Computed values

Compound, Space group, Case, Theory, Remark, Result, lab value
CdSnPSb, R3m, -, RPBE, doubtful: it includes the strain energy of another functional's geometry, ΔEf 0.0 eV/atom, -
YSc2N3, P-3m1, +1% uniaxial strain along [0001], GGA-PBE, without LO-TO splitting, highest-frequency Γ mode without LO–TO splitting 598 cm⁻¹, -
tantalum niobium nitride (TaNb2N3), #8, "(001) in-plane biaxial strain of -2.4%, no out-of-plane cell relaxation", GGA-PBE, -, density of states N(E) averaged over approximately EF ± 0.2 eV 0.092 states/eV per atom, -
scandium gallium nitride (ScGaN2), #156, at the lattice parameters of ScAlN2, PET-MAD-S 1.6 (machine-learned potential), -, minimum optical phonon frequency ω_min at the Γ point (imaginary modes negative) 147.3 cm⁻¹, -
Mn2STe, R-3m, -, PET-OMat-S (machine-learned potential), not the ground state, ΔEf -0.3 eV/atom, -
MgCdZn2O4, Pm, +0.8% biaxial strain in the (001) plane, GGA-PBE, -, volume per atom 14 Å³ per atom, -
cadmium zinc titanium oxide (CdZnTi2O6), #146, -, MACE-MPA-0 (machine-learned potential), -, minimum optical phonon frequency ω_min at the Γ point (imaginary modes negative) 113.3 cm⁻¹, -
Na2GeO3 (sodium germanate), #36, -, r²SCAN, -, mass density 3.365 g cm⁻³; ⟨dNN⟩ 1.924 Å; unit cell dimension a 10.85 Å; length of lattice vector b 6.210 Å; unit-cell edge length c 4.879 Å; average distance from the Ge site to its 4 nearest neighbors 1.770 Å, "density = 3.31 g/cm³ (orthorhombic), a = 10.85, b = 6.21, c = 4.91 Å (diffraction, on the paper's own axes)"
alpha-thorium disilicide, -, -, DFT-LDA, -, density of states N(E) averaged over approximately EF ± 0.2 eV 0.714 states/eV per atom, -
ZrSiO4 (zirconium silicate), #150, -, r²SCAN, doubtful: it includes the strain energy of another functional's geometry, ΔEf -3.2 eV/atom, "ZrSiO4 (zircon, I41/amd): formation enthalpy = -2033.4 kJ/mol, or -3.5125 eV/atom"
In2Ga3BN6, #156, -, GGA-PBEsol, -, direction-averaged hole mass mh (harmonic mean) 0.370 m_e, -
alpha-quartz silica, #154, uniaxially strained by +1.2% along [0001], GGA-PBEsol, -, strain energy per atom 0.390 meV per atom; axial stress under uniaxial loading (tensile positive) 1.090 GPa, -